{"compound": "Bi₃Mg₆Sb", "space_group": "#36", "method": "r²SCAN+rVV10", "D_calc [g/cc]": 5.06}
{"compound": "CsHfLiSe₃", "space_group": "#63", "method": "HSE06 hybrid DFT", "calculated band gap [eV]": 1.89}
{"compound": "Y2Al", "space_group": "Cmcm", "method": "r2SCAN meta-GGA", "bare intraband plasma frequency ħω_p [eV]": 3.32, "lowest principal unscreened plasma frequency [eV]": 2.51, "lowest plasmon energy [eV]": 12.65, "solar absorptance α_s (opaque) [%]": 44, "luminous transmittance T_lum for a 10 nm thin film [%]": 19, "hyperbolic window width [eV]": 0.00}
{"compound": "HfNb₂Pd₉", "space_group": "#139", "method": "r2SCAN meta-GGA", "Fermi-level density of states g(E_F) in the presence of SOC [per eV per atom]": 0.36}
{"compound": "K₂Li₂S₄Th", "space_group": "#12", "method": "r2SCAN meta-GGA", "mean atoms-in-molecules (AIM) basin volume for K [Å³]": 22.4, "mean atoms-in-molecules (AIM) basin volume for Li [Å³]": 3.5, "mean atoms-in-molecules (AIM) basin volume for Th [Å³]": 20.8, "mean atoms-in-molecules (AIM) basin volume for S [Å³]": 36.6}
{"compound": "EuAu5", "space_group": "P6/mmm", "method": "r2SCAN meta-GGA", "5d-projected electron count per Eu site in the occupied bands": 1.5, "centroid of the occupied Eu 5d PDOS (E_F = 0) [eV]": -3.94, "4f-projected electron count per Eu site in the occupied bands": 6.9, "centroid of the occupied Eu 4f PDOS (E_F = 0) [eV]": -0.33, "5d-projected electron count per Au site in the occupied bands": 9.7, "centroid of the occupied Au 5d PDOS (E_F = 0) [eV]": -4.69}
{"compound": "HfMg₁₄Zr", "space_group": "#6", "method": "r2SCAN meta-GGA", "plasma frequency ω_p [eV]": 4.33, "root mean square (RMS) electron velocity on the Fermi surface [×10⁵ m/s]": 5.91, "ρ_0λ product [×10⁻¹⁶ Ω m²]": 17.1, "ħω_p,min [eV]": 3.68, "maximum plasma energy ħω_p [eV]": 4.86, "ρλ product along the best axis [×10⁻¹⁶ Ω m²]": 12.7}
{"compound": "NpO₆PmSc", "space_group": "#163", "method": "r2SCAN meta-GGA", "electron DOS effective mass [mₑ]": 17, "N_c at room temperature [cm⁻³]": 1.8e+21, "E(next same-spin CB) − E(lowest CB) [eV]": 0.00, "spin splitting between the conduction band edges [eV]": 0.08, "hole density-of-states effective mass [mₑ]": 34, "VB effective density of states at room temperature [cm⁻³]": 5e+21}
{"compound": "HgRbSnTe₃", "space_group": "#63", "method": "r²SCAN+rVV10", "real part of the dielectric function at 633 nm": 12, "imaginary permittivity ε″ at 633 nm": 5.5}
{"compound": "Se₃Sn₂Sr", "space_group": "#71", "method": "HSE06 hybrid DFT", "calculated minimum direct band gap [eV]": 1.10, "calculated electronic band gap E_g with SOC included [eV]": 0.88, "calculated lowest direct bandgap including spin-orbit interaction [eV]": 0.94}
{"compound": "Sc12Co6In", "space_group": "Im-3", "method": "r2SCAN meta-GGA", "3d-projected electron count per Sc site in the occupied bands": 1.8, "centroid of the occupied Sc 3d PDOS (E_F = 0) [eV]": -1.40, "3d-projected electron count per Co site in the occupied bands": 8.0, "centroid of the occupied Co 3d PDOS (E_F = 0) [eV]": -1.89, "5s-projected electron count per In site in the occupied bands": 1.3, "centroid of the occupied In 5s PDOS (E_F = 0) [eV]": -5.71}
{"compound": "Y2Rh2Ge", "space_group": "C2/c", "method": "r2SCAN meta-GGA", "mean atoms-in-molecules (AIM) basin volume for Y [Å³]": 15.7, "mean atoms-in-molecules (AIM) basin volume for Rh [Å³]": 23.4, "mean atoms-in-molecules (AIM) basin volume for Ge [Å³]": 21.0}
{"compound": "Hf4AlSi4", "space_group": "C2/m", "method": "r2SCAN meta-GGA", "C46 [GPa]": 6.0}
{"compound": "Ta6Cr7", "space_group": "R-3m", "method": "r2SCAN meta-GGA", "interband contribution to ε_2 at 0.5 eV": 54, "interband contribution to ε_2 at 0.75 eV": 54, "interband contribution to ε_2 at 1 eV": 45, "interband contribution to ε_2 at 1.25 eV": 38, "interband contribution to ε_2 at 1.5 eV": 38, "interband contribution to ε_2 at 2 eV": 41}
{"compound": "FrSe₄Y", "space_group": "#125", "method": "HSE06 hybrid DFT", "calculated band gap [eV]": 1.26}
{"compound": "V2Rh6Pt", "space_group": "C2/m", "method": "r2SCAN meta-GGA", "calculated band gap [eV]": 0.00}
{"compound": "Ba₂S₅SbZn", "space_group": "#36", "method": "r²SCAN+rVV10", "minimum Zn–S interatomic distance [Å]": 2.26, "minimum Sb–S interatomic distance [Å]": 2.50, "minimum Ba–S interatomic distance [Å]": 3.06}
{"compound": "Al₃AuCu₂Zr₃", "space_group": "#189", "method": "r2SCAN meta-GGA", "absorptive part ε_2 of the interband dielectric function averaged from 800 to 2500 nm": 37}
{"compound": "Ba₂IrO₆Rh", "space_group": "#12", "method": "r2SCAN meta-GGA", "minimum Ir–O interatomic distance [Å]": 1.97, "minimum Rh–O interatomic distance [Å]": 2.03, "minimum Ba–O interatomic distance [Å]": 2.60}
{"compound": "C4H18Cl3GdN6O8", "space_group": "C2/c", "method": "r²SCAN+rVV10", "electron DOS effective mass [mₑ]": 15, "N_c at room temperature [cm⁻³]": 1.4e+21, "E(next same-spin CB) − E(lowest CB) [eV]": 0.00, "spin splitting between the conduction band edges [eV]": 0.42, "effective mass of a hole (m*_h) [mₑ]": 18, "hole density-of-states effective mass [mₑ]": 14}
{"compound": "α-SnSe", "space_group": "Pnma", "method": "r²SCAN+rVV10", "shear modulus G [GPa]": 19.5, "Young's modulus (Y) [GPa]": 48.3, "Poisson's ratio (μ)": 0.24, "D_calc [g/cc]": 6.04, "bulk modulus −V(∂P/∂V) [GPa]": 28.8, "universal anisotropy": 1.7, "observed": "shear modulus = 9.7 GPa (ultrasonic pulse echo), Young's modulus = 39 GPa (α), Poisson's ratio = 0.22 (α), density = 6.179 g/cm³ (orthorhombic, 300 K), bulk modulus = 31.1 GPa (alpha-SnSe, GeS type, orthorhombic Pnma, synchrotron powder XRD in DAC)"}
{"compound": "MnO₈P₂Pb", "space_group": "#12", "method": "r²SCAN+U", "E_hull [meV atom⁻¹]": 0.0, "D_calc [g/cc]": 5.03, "formation enthalpy with spin-orbit coupling [eV per atom]": -2.177}
{"compound": "TaNb14Ir", "space_group": "Cmmm", "method": "r2SCAN meta-GGA", "electronic density of states at the Fermi level N(E_F) [per eV per atom]": 1.13}
{"compound": "Mg₂Na₅Tl₄", "space_group": "#10", "method": "r2SCAN meta-GGA", "plasma frequency ω_p [eV]": 4.54, "root mean square (RMS) electron velocity on the Fermi surface [×10⁵ m/s]": 7.54, "ρ_0λ product [×10⁻¹⁶ Ω m²]": 19.4, "ħω_p,min [eV]": 2.97, "maximum plasma energy ħω_p [eV]": 6.30, "ρλ product along the best axis [×10⁻¹⁶ Ω m²]": 10.9}